Computed values

According to PBE, Bi_Ge (next to 3 Se and 3 Te) in Ge3SSeTe in Cm, monoclinic (-1.5% (11-20) epitaxial strain, dopant fraction 1/12) has a substitutional energy of 0.69 eV.
At the HSE06@PBE level, alpha-PtO2 in P-3m1, trigonal shows a theoretical band gap of 2.79 eV. As measured, PtO2 (P-3m1) has a band gap of 1.3 eV (film, optical).